{"compound": "CaSr₂TeO₆", "space_group": "C2/m, #12", "method": "PBEsol", "calculated density [g cm⁻³]": 5.247, "mean distance to the closest neighbouring atom [angstrom]": 2.083, "lattice constant a [angstrom]": 9.982, "lattice parameter b [angstrom]": 5.785, "unit-cell parameter c [angstrom]": 5.857, "angle between the a and c axes of the conventional cell [deg]": 124.8}
{"compound": "ZrSi (zirconium monosilicide)", "space_group": "Fm3̄m, #225", "expt.": "ZrSi (phase not stated): formation enthalpy -148 kJ/mol", "method": "LDA", "heat of formation [eV per atom]": -0.76}
{"compound": "wurtzite boron phosphide", "expt.": "BP (F-43m): smallest direct gap 4.25 eV (film, photo- and electroreflectance)", "method": "PBE", "theoretical Eg (direct) [eV]": 2.754}
{"compound": "Gd2Eu3Al5", "space_group": "Pmmn", "method": "PBE+U", "cell volume per atom [Å^3/atom]": 26.6}
{"compound": "GeSi₃C₃Sn", "space_group": "Pmm2, #25", "system": "+3% [100] uniaxial strain", "method": "PBE", "cell volume per atom [Å^3/atom]": 14.0}
{"compound": "Mo4Te3S5", "space_group": "Cm", "system": "-0.5% biaxial strain in the (100) plane", "method": "PBE+D3(BJ)", "lattice constant a [angstrom]": 26.38, "lattice parameter b [angstrom]": 3.258, "unit-cell parameter c [angstrom]": 5.582, "calculated density [g cm⁻³]": 6.504, "mean distance to the closest neighbouring atom [angstrom]": 2.471, "smallest first-neighbour distance of molybdenum [angstrom]": 2.381}
{"compound": "D022 Pd₃Ta", "space_group": "I4/mmm, #139", "expt.": "volume 15.01 Å³/atom (diffraction)", "method": "EAM (force field)", "cell volume per atom [Å^3/atom]": 15.7}
{"compound": "InZr₂C MAX phase", "system": "under biaxial strain of -1.5% in the (0001) plane", "method": "r2SCAN", "strain component in the direction normal to (0001) [%]": 0.797}
{"compound": "tungsten aluminum nitride (WAl₃N₄)", "space_group": "P6̄m2, #187", "system": "in the unit cell of WMo₃N₄", "method": "PBE", "mean distance to the closest neighbouring atom [angstrom]": 2.069, "mean distance between the aluminum site and the 6 closest atoms [angstrom]": 2.216}
{"compound": "MoSeTe", "system": "ultrathin sheet, in-plane strain: -2.4%, biaxial", "method": "MACE-MPA-0 (machine-learned potential)", "strain-induced change in total energy [meV per atom]": 13.02, "mean in-plane 2D stress (positive = tensile) [N/m]": -2.581}
{"compound": "Ga₂InN₂Sb", "space_group": "I4̄m2, #119", "method": "PBEsol", "heat of formation [eV per atom]": 0.06}
{"compound": "silver hafnium molybdenum fluoride (Ag₂HfMoF₁₂)", "space_group": "Cmmm, #65", "system": "-2% [010] uniaxial strain", "method": "rev-vdW-DF2", "cell volume per atom [Å^3/atom]": 15.4}
{"compound": "Li₅SbO₅", "space_group": "C2/m, #12", "method": "PBE", "heat of formation [eV per atom]": -1.82}
{"compound": "ordered W₀.₅Mo₀.₅O₃", "space_group": "P4/mmm, #123", "system": "at a pressure of 4 GPa", "method": "LAK", "theoretical Eg (direct) [eV]": 0.702}
{"compound": "hafnium titanium tantalum nitride (HfTi₂Ta₃N₆)", "space_group": "Pmm2, #25", "system": "+1.5% [001] uniaxial strain", "method": "CHGNet 0.3.0 (machine-learned potential)", "cell volume per atom [Å^3/atom]": 10.6}
{"compound": "Bi3Sb", "space_group": "Pm", "system": "+1.5% uniaxial strain along [001]", "method": "MACE-MPA-0 (machine-learned potential)", "cell volume per atom [Å^3/atom]": 36.2}